{"formula": "Ge3S2Se4", "sg": "P-3m1, no. 164", "xc": "LDA", "volume [Å³ per atom]": 21}
{"formula": "AuFRaS", "sg": "P4/nmm, no. 129", "xc": "PBEsol", "volume [Å³ per atom]": 21}
{"formula": "intermetallic ScPtPdIn", "sg": "F-43m, no. 216", "xc": "r²SCAN", "volume [Å³ per atom]": 17}
{"formula": "palladium silicide (Pd3Si)", "sg": "C2/m, no. 12", "xc": "BEEF-vdW", "volume [Å³ per atom]": 15}
{"formula": "CsSrH2F", "sg": "P4/mmm", "xc": "r²SCAN", "volume [Å³ per atom]": 22}
{"formula": "cadmium iron silicide (Cd2Fe3Si)", "sg": "R-3m, no. 166", "case": "(0001) plane strained biaxially by +2.4%", "xc": "mBEEF", "volume [Å³ per atom]": 15}
{"formula": "C", "sg": "Fd-3m", "case": "-2.4% uniaxial strain along [111]", "xc": "MS0", "volume [Å³ per atom]": 6, "measured": "unstrained C (Fd-3m): volume = 5.67 Å³/atom (323 K, diffraction)"}
{"formula": "S4Se2Sn2Zr", "sg": "P3m1, no. 156", "xc": "rVV10", "volume [Å³ per atom]": 24}
{"formula": "intermetallic BaSc2Ag3", "sg": "P4/mmm, no. 123", "xc": "PBEsol", "volume [Å³ per atom]": 23}
{"formula": "AsCdGaS", "sg": "R3m, no. 160", "case": "(0001) plane strained biaxially by -1%", "xc": "PET-OMAD-S+D3(BJ) (machine-learned potential)", "volume [Å³ per atom]": 23}
{"formula": "GeO2", "sg": "Ima2, no. 46", "xc": "PET-OMAD-S+D3(BJ) (machine-learned potential)", "volume [Å³ per atom]": 19, "measured": "GeO2 (P42/mnm): volume = 9.23 Å³/atom (diffraction)"}
{"formula": "Hf2MoSb", "sg": "P4/mmm", "xc": "PET-OMat-S (machine-learned potential)", "volume [Å³ per atom]": 20}
{"formula": "Zr2Si", "sg": "I4/mcm", "xc": "HSE06", "volume [Å³ per atom]": 19, "measured": "volume = 19.29 Å³/atom (diffraction)"}
{"formula": "scandium titanium silicide (ScTiSi)", "sg": "P4/nmm, no. 129", "xc": "PBEsol", "volume [Å³ per atom]": 18}
{"formula": "In2Al3As3P2", "sg": "R3m", "case": "+0.5% biaxial strain in the (0001) plane", "xc": "r²SCAN", "volume [Å³ per atom]": 24}
{"formula": "cobalt zirconium tantalum silicide (Co4ZrTaSi4)", "sg": "Cmmm, no. 65", "case": "(001) plane strained biaxially by +0.8%", "xc": "MS-B86bl", "volume [Å³ per atom]": 13}
{"formula": "lanthanum scandium oxide (La4Sc2O9)", "sg": "P-3m1, no. 164", "xc": "PBEsol", "volume [Å³ per atom]": 14}
{"formula": "scandium gallium aluminum nitride (ScGaAl2N4)", "sg": "P3m1, no. 156", "case": "under uniaxial strain of -1% in the [0001] direction", "xc": "PBEsol", "volume [Å³ per atom]": 12}
{"formula": "CHf2N2Nb2", "sg": "Imm2, no. 44", "xc": "HSE06", "volume [Å³ per atom]": 13}
{"formula": "BrHIY", "sg": "R3m, no. 160", "xc": "rVV10", "volume [Å³ per atom]": 25}
{"formula": "BrF5", "sg": "Cmc2_1, no. 36", "case": "external pressure of 4.5 GPa", "xc": "r2SCAN+D3(BJ)", "volume [Å³ per atom]": 12}
{"formula": "intermetallic IrPtAl2", "sg": "P4/mmm, no. 123", "xc": "optPBE-vdW", "volume [Å³ per atom]": 14}
{"formula": "sodium zinc gallium oxide (NaZn2GaO4)", "sg": "I-42m, no. 121", "xc": "r²SCAN", "volume [Å³ per atom]": 12}
{"formula": "matlockite-type FISr", "xc": "r²SCAN", "volume [Å³ per atom]": 28}